We ran r2SCAN on TiTcO4 (I41md) and found that its ΔEf is -2.49 eV per atom.

Experiment gives SiO2 (P3221) a volume of 12.55 Å³/atom (diffraction). When SiO2 (I4132, No. 214) is calculated with PBE, the average volume per atom is 26.8 A^3/atom.

In the lab, CaSO4 (Cmcm) shows a formation enthalpy of -1432.7 kJ/mol, or -2.4748 eV/atom (298 K). We ran r2SCAN on CaSO4 (Cmce, No. 64) and found that its ΔEf is -2.38 eV per atom.

We ran GW (G₀W₀@r²SCAN) on KNaO (P-1, No. 2) (start: r²SCAN) and found that its computed band gap Eg is 3.72 eV.

When ZrBrCl (C2/m) is calculated with r²SCAN+rVV10, the ΔEf is -1.75 eV per atom.

We ran r2SCAN on MgRhPdH5 (P4mm) and found that its average volume per atom is 9.3 A^3/atom.

We ran r2SCAN on vaterite-type YBO3 (C2/c) and found that its computed direct gap Eg^dir is 5.99 eV.

When AgMnF3 (Pmn21, No. 31) is calculated with r²SCAN+U, the ρ_calc is 5.18 g cm⁻³ and the energy relative to the most stable decomposition products is 63 meV atom⁻¹.

When GdAgCuI5 (P-1, No. 2) is calculated with r2SCAN (remark: the magnetic order is undecided), the magnetic moment is 0.88 μB/atom.

We ran r2SCAN on MnNi2Al3 (P-3m1, No. 164) and found that its average volume per atom is 12.6 A^3/atom.

When CaBe(CO3)2 (C2221, No. 20) is calculated with r2SCAN, the high-frequency dielectric constant ε∞ (r2SCAN) is 2.21.

We ran r2SCAN on Ti3CdH (Pm-3m, No. 221) and found that its ρ_calc is 6.00 g cm⁻³, its energy relative to the most stable decomposition products is 40 meV atom⁻¹, its cohesive energy (E_coh) is 3.67 eV per atom and its Fermi-level density of states is 0.55 per eV per atom.

We ran r2SCAN on tetragonal LaVO4 and found that its ρ_calc is 4.62 g cm⁻³ and its cohesive energy (E_coh) is 6.61 eV per atom.

We ran r2SCAN on Cu2ZnTcO6 (P-1) and found that its average volume per atom is 11.3 A^3/atom.

We ran r2SCAN on ZnPS3 (P42, No. 77) and found that its average volume per atom is 28.5 A^3/atom.

We ran r²SCAN+U on LiMn2F6 (P1, No. 1) and found that its ρ_calc is 3.51 g cm⁻³ and its energy relative to the most stable decomposition products is 29 meV atom⁻¹.

We ran PBEsol on brannerite-type ThTi2O6 and found that its magnetic moment is 0.00 μB/atom.

When AuSnAs (C2, No. 5) is calculated with HSE06, the computed band gap Eg is 0.26 eV.

We ran r2SCAN on double perovskite La2CuRuO6 and found that its largest site-resolved magnetic moment is 1.12 μB, its magnetisation μ0M is 0.00 T, its spin polarization ratio at the Fermi energy (absolute value) is 0.0 % and its energy change from FM to the most stable non-FM ordering is -51.9 meV per magnetic atom.

When MnGeN2 (P-4m2, No. 115) is calculated with PBEsol, the computed direct gap Eg^dir is 1.59 eV.

When KHSO4 (P21, No. 4) is calculated with HSE06, the computed direct gap Eg^dir is 7.83 eV.

When Ti5Sb3Se (P63/mcm, No. 193) is calculated with r2SCAN, the ρ_calc is 6.86 g cm⁻³, the energy relative to the most stable decomposition products is 62 meV atom⁻¹, the cohesive energy (E_coh) is 4.39 eV per atom and the Fermi-level density of states is 0.79 per eV per atom.

When HfNiB2 (Pnma) is calculated with r2SCAN, the mismatch between the occupied parts of the Ni d band and the palladium d band is 0.17 eV.

When CrGaB (Cmcm, No. 63) is calculated with PBE, the shear modulus is 104 GPa and the Young's modulus of elasticity is 262 GPa.